DFT results

Q: What does LDA give for HfSiC$_2$ (P3m1, no. 156)?
A: The lowest ω$_{opt}$(Γ) (< 0 if imaginary) is 163.0 cm-1.

Task: estimate the LDA result for antifluorite Li$_2$O.
Answer: volume 7.9 Å³ per atom
As measured, it has a volume of 8.19 Å³/atom (diffraction).

Q: What does GGA-PBEsol give for NbSiAs (P4/nmm, no. 129) (P = 2 GPa) (remark: doubtful)?
A: The phonon contribution to the basal-plane electrical resistivity at 300 K is 33.55 μΩ-cm, the ρ$_c$ (phonon-limited, 300 K) is 42.73 μΩ-cm, the λ is 0.164 and the electronic mean free path ℓ at 300 K is 14.89 nm.
Experimentally, NbSiAs (P4/nmm) at ambient pressure has a resistivity of 410 μΩ cm (300 K).

Q: What does r²SCAN give for Cu$_2$TaTi (P-6m2, no. 187)?
A: The volume is 14.8 Å³ per atom.

Q: What does SevenNet-l3i5 (machine-learned potential) give for Co$_6$TaTi (P-6m2, no. 187)?
A: The bulk elastic modulus is 218 GPa.

Task: estimate the SevenNet-0 (machine-learned potential) result for w-BN.
Answer: formation enthalpy -1.24 eV per atom
Measurements on BN (P63mc) find a formation enthalpy of -1.36 eV/atom (w-BN (wurtzitic), 298 K, derived from measured w-BN to h-BN transformation enthalpy, differential scanning calorimetry).

Q: What does r²SCAN give for rock-salt ZrN (Fm-3m) (at 2.5 GPa)?
A: The λ is 0.831 and the electronic mean free path ℓ at 300 K is 4.939 nm.
In the lab, ZrN (Fm-3m) at ambient pressure shows an electron–phonon coupling constant of 0.67.

Task: estimate the PET-OMAD-S (machine-learned potential) result for ordered Hf$_{0.25}$Zr$_{0.75}$N (Pm-3m, no. 221).
Answer: volume 11.7 Å³ per atom

Q: What does GGA-PBEsol give for TiGe (P-3m1, no. 164)?
A: The resistivity–mean free path product in the basal plane is 6.519 10⁻¹⁶ Ω m² and the ρλ product along [001] is 12.14 10⁻¹⁶ Ω m².

Q: What does GGA-PBEsol give for NiAs-type MgSe?
A: The bulk elastic modulus is 65 GPa.
In the lab, MgSe (Fm-3m) shows a bulk modulus of 62.8 GPa (powder, energy-dispersive X-ray diffraction under pressure).

Task: estimate the r²SCAN result for RuCuAl2 (P4/mmm).
Answer: volume 13.1 Å³ per atom

Task: estimate the PET-OMAD-S (machine-learned potential) result for Al$_2$PN (R3m, no. 160) (remark: without LO-TO splitting).
Answer: highest optical phonon frequency at Γ 703 cm-1